DFT results

| Compound | Space group | System | experimental value | Theory | Remark | Result |
|---|---|---|---|---|---|---|
| CaF2-type CoSi₂ | - | +2% (111) biaxial strain, out-of-plane dimension fixed | - | CHGNet 0.3.0 (machine-learned potential) | - | strain energy per atom 11.38 meV atom⁻¹; mean in-plane stress (negative in compression) 6.840 GPa |
| LaFClI | R3m | +1.5% biaxial strain in the (0001) plane, other dimensions held | - | rVV10 | - | softest optical mode frequency at q = 0 (negative if unstable) 74.26 cm⁻¹ |
| ScRh₂PtB | P4/mmm | - | - | DFT-LDA | - | atomic volume 13.6 Å³ per atom |
| In₂B₅N₆P | R3m | - | - | MS-B86bl | - | E_f 0.06 eV/atom |
| GaBAs₂ | P3m1 | +1.2% biaxial strain parallel to (0001) | - | HSE | - | calculated Eg (direct) 0.786 eV |
| Nb₃B₄ | Immm | -2.4% biaxial strain parallel to (100) | - | optB88-vdW | - | density of states within about 0.2 eV of the Fermi energy 0.285 states/eV per atom; strain energy per atom 23.31 meV atom⁻¹; mean in-plane stress (negative in compression) -15.49 GPa |
| Cu₂CdSiS₄ | Pmn2₁ | pressurized to 5 GPa | - | r²SCAN | - | low-frequency dielectric constant 8.9 |
| MgCu₂SiOTe₃ | Cm | - | - | DFT-LDA | - | E_f -0.57 eV/atom |
| SnHgBe2Te4 | P3m1 | - | - | r²SCAN | - | E_f -0.19 eV/atom |
| LaY₃O₆ | R3 | - | - | vdW-DF-C09 | doubtful: it includes the strain energy of another functional's geometry | E_f -3.80 eV/atom |
| NbIrCo | P6₃/mmc | pressurized to 4 GPa | - | DFT-LDA | - | density of states within about 0.2 eV of the Fermi energy 0.749 states/eV per atom |
| ordered In₀.₅Al₀.₅P | R3m | +3% biaxial strain parallel to (11-20) | In0.5Al0.5P (zincblende random alloy, F-43m): smallest direct gap = 2.6 eV (film, low-temperature optical absorption) | evGW0@r2SCAN | - | calculated VBM–CBM gap 1.81 eV |
| SbNbO₄ | Cmc2₁ | +1.6% biaxial strain parallel to (001) | - | GGA-PBEsol | - | softest optical mode frequency at q = 0 (negative if unstable) 35.13 cm⁻¹ |
| ZrV5Ga2N2 | Amm2 | - | - | GGA-PBEsol | - | bulk modulus B 181 GPa |
| Ba2BiTaO6 | C2/m | - | - | MACE-MPA-0 (machine-learned potential) | - | E_f -2.70 eV/atom |
| VPd₃ | Pm-3m | - | - | SCAN+rVV10 | - | calculated VBM–CBM gap 0.00 eV |